Computed values

DFT-PBEsol run on BaMoAsO6 (P-31c) (remark: doubtful) finished: energy relative to the P312 order = -0.271 meV/atom
SevenNet-l3i5 (machine-learned potential) run on Al2PtHf6 (P-62m), uniaxial strain ε = +1.6% along [1-100] finished: volume = 20.4 Å³/atom
rVV10+SOC run on Al4In3LiCa2 (P-4m2) (remark: doubtful: it includes the strain energy of another functional's geometry) finished: energy of formation = -0.17 eV/atom
SevenNet-0 (machine-learned potential) run on bunsenite (NiO), under biaxial strain of -0.8% in the (001) plane (remark: not the ground state) finished: volume = 9.3 Å³/atom; vs observed: unstrained NiO (Fm-3m): volume = 9.11 Å³/atom (diffraction)
MACE-MPA-0 (machine-learned potential) run on ULi4O5 (I4/m), +2.25% (001) biaxial strain, out-of-plane dimension fixed (remark: without LO-TO splitting) finished: top optical phonon = 686 cm-1
rVV10 run on C18H10Te4 (P-1), under 1.5 GPa pressure finished: volume = 11.9 Å³/atom
MS0 run on TiOF2 (P4/mmm) finished: volume = 14.1 Å³/atom
optB88-vdW run on Zn4Ru2Y3 (C2/m), under biaxial strain of +3% in the (001) plane finished: theoretical band gap = 0.00 eV
DFT (r2SCAN) run on SrAgBi (P-6m2) finished: bulk modulus = 41 GPa
DFT-PBEsol run on Sb5BP6 (C2/m) finished: energy of formation = 0.23 eV/atom
DFT (r2SCAN) run on Pd3Co2Fe2 (R3m), +2.4% (0001) biaxial strain, out-of-plane dimension fixed finished: density of states within about 0.2 eV of the Fermi level = 0.599 states/eV per atom, spin polarisation near the Fermi level = -50.64 %, largest spin moment on one atom = 3.229 μB, energy relative to the unstrained cell = 17.54 meV/atom, mean in-plane stress, positive in tension = 8.280 GPa
DFT-PBEsol run on Mg6Ir4ZnCdSi4 (Cm) finished: density of states within about 0.4 eV of the Fermi level = 0.231 states/eV per atom
hybrid DFT (HSE06) run on SnCdN2 (I4_1/amd) finished: theoretical band gap = 0.00 eV
SCAN run on CaSb2O4 (I4/mmm) finished: mean electron mass = 0.32 m_e
r²SCAN+rVV10 run on Ag2Sn3PbAs6 (P1) (remark: doubtful: it includes the strain energy of another functional's geometry) finished: energy of formation = 0.01 eV/atom
hybrid DFT (HSE06) run on ScGaN2 (P3m1), at 6 GPa finished: theoretical band gap = 3.52 eV